DFT results

* Mo₂S₃Te (space group P3m1, #156): DFT (r2SCAN) calculated Eg (direct) 1.011 eV
* intermetallic Fe₂PtPd₉ (space group P4/mmm, #123): DFT (r2SCAN) magnetization M 0.85 Bohr magnetons per atom
* 2H-aluminium phosphide, +2% biaxial strain in the (0001) plane, other dimensions held: GW (G0W0 from PBE) calculated Eg (direct) 2.946 eV; vs expt.: unstrained AlP (F-43m): smallest direct gap = 3.62 eV (experimental value from Madelung's handbook)
* hocartite (Ag₂FeSnS₄): DFT (PBEsol) max. atomic spin moment ms 3.018 μ_B
* Ti₂Si₃C₅ (space group R3m, #160): SCAN (remark: doubtful: it includes the strain energy of another functional's geometry) formation energy per atom -0.27 eV/atom
* Cd₆S₃Se₂Te (space group P3m1, #156), -1.5% biaxial strain in the (0001) plane: SevenNet-l3i5 (machine-learned potential) V/N 28.5 Å^3/atom
* strontium cerium oxide (space group P3m1, #156), +2.4% biaxial strain in the (0001) plane: DFT (PBEsol) calculated E_gap 1.79 eV
* intermetallic Fe₃Pt₅ (space group Pm, #6): EAM (force field) bulk modulus K 219 GPa
* copper(II) diselenite (space group C2/c, #15), -1.5% biaxial strain in the (010) plane: r2SCAN+D3(BJ) (remark: not the ground state) max. atomic spin moment ms 0.647 μ_B, elastic strain energy 1.348 meV per atom, avg. in-plane stress (+ = tension) -0.840 GPa; vs expt.: CuSe2O5 (C2/c): ordered moment = 0.52 μB (for Cu, at 6 K, by neutron diffraction, on a single crystal)
* monoclinic caustic soda (space group P2₁/m, #11), +1.5% biaxial strain in the (010) plane: HSE06@PBE calculated E_gap 4.73 eV
* copper cobaltite (space group R3m, #160), +3% uniaxial strain along [0001]: DFT (PBEsol) electronic DOS in a window of about ±0.4 eV centered on the Fermi energy 0.666 states/eV per atom, spin polarisation in the vicinity of the Fermi level -5.85 %, max. atomic spin moment ms 2.291 μ_B, elastic strain energy 5.081 meV per atom, applied uniaxial stress (σ > 0 for tension) 6.268 GPa
* LiHF2 (space group P4/mmm): DFT (PBE) electronic DOS in a window of about ±0.2 eV centered on the Fermi energy 0.705 states/eV per atom, average vF 1.739 10⁵ m/s
* WSSe, sheet, +2.4% biaxial strain in its plane: DFT (r2SCAN) wavenumber of the lowest-lying optical phonon at the Brillouin zone centre (negative if imaginary) 198.5 cm^-1
* intermetallic Nb₆InGa (space group Pm3̄, #200): MACE-MPA-0 (machine-learned potential) (remark: without LO-TO splitting) highest-frequency Γ mode without LO–TO splitting 121 cm^-1
* Ba2SnTiO6 (space group P4/mmm), +1% biaxial strain in the (110) plane, other dimensions held: DFT (PBE) CBM effective mass 0.28 m_0
* platinum digermanide (space group Cmce, #64): MACE-MPA-0 (machine-learned potential) formation energy per atom -0.30 eV/atom
* intermetallic TaCu (space group P4/nmm, #129): MS2 electronic DOS in a window of about ±0.2 eV centered on the Fermi energy 0.894 states/eV per atom, average vF 3.209 10⁵ m/s
* potassium nickel chromium oxide K₃NiCrO₄ (space group Cmcm, #63): PBE+U max. atomic spin moment ms 2.860 μ_B
* calcium zirconium titanium oxide Ca₂ZrTiO₆ (space group Amm2, #38): DFT (PBEsol) (remark: doubtful) CBM effective mass 1.01 m_0
* bismuth oxyselenide (space group I4/mmm, #139), -1.5% uniaxial strain along [001]: DFT (PBEsol) V/N 18.6 Å^3/atom; vs expt.: unstrained Bi2O2Se (I4/mmm): volume = 18.49 Å³/atom (diffraction)
* zinc-blende GeC (space group F-43m): GLLB-SC orientationally averaged effective hole mass (harmonic average) 0.342 m_0
* InAlGa₂N₃P (space group Pm, #6), -1% biaxial strain in the (001) plane: DFT (r2SCAN) V/N 14.0 Å^3/atom
* Ta₂AsP (space group Imm2, #44), -2% biaxial strain in the (001) plane: DFT (PBE) electronic DOS in a window of about ±0.2 eV centered on the Fermi energy 0.136 states/eV per atom, elastic strain energy 15.21 meV per atom, avg. in-plane stress (+ = tension) -7.291 GPa
* cubic perovskite lanthanum aluminum oxide, -2% biaxial strain in the (111) plane: PBE+D4 (remark: doubtful) orientationally averaged effective hole mass (harmonic average) 0.909 m_0
* T′-praseodymium cuprate, -0.5% biaxial strain in the (001) plane: DFT (PBE) magnetization M 0.51 Bohr magnetons per atom
* intermetallic CoPdNi₆ (space group P4/mmm, #123): DFT-LDA electronic DOS in a window of about ±0.2 eV centered on the Fermi energy 1.423 states/eV per atom, spin polarisation in the vicinity of the Fermi level -74.53 %, max. atomic spin moment ms 1.733 μ_B
* ScBN₂ (space group P4/mmm, #123): PET-OMAD-S (machine-learned potential) (remark: without LO-TO splitting) highest-frequency Γ mode without LO–TO splitting 745 cm^-1
* Tl₅RbCl₅Br (space group Pmmm, #47), -1.6% biaxial strain in the (001) plane: DFT (PBE) calculated E_gap 2.51 eV
* CdPtAgGa (space group F-43m): revPBE+SOC electronic DOS in a window of about ±0.2 eV centered on the Fermi energy 0.335 states/eV per atom, average vF 9.937 10⁵ m/s
* L12 PaIr₃, +2.4% biaxial strain in the (001) plane: r2SCAN+SOC electronic DOS in a window of about ±0.2 eV centered on the Fermi energy 0.457 states/eV per atom, average vF 5.958 10⁵ m/s, elastic strain energy 25.83 meV per atom, avg. in-plane stress (+ = tension) 9.847 GPa
* Pb₅Cl₂Br₈ (space group P4/n, #85), on the lattice of Ba5Cl2Br8: DFT (PBEsol) wavenumber of the lowest-lying optical phonon at the Brillouin zone centre (negative if imaginary) -32.12 cm^-1
* TaSiC₂ (space group P3m1, #156): DFT (PBE) calculated density 7.817 g/cm3, mean distance to the closest neighbouring atom 1.976 Å, unit-cell parameter a 3.222 Å, unit-cell parameter c 11.02 Å, mean Ta-site bond distance (CN = 4) 2.077 Å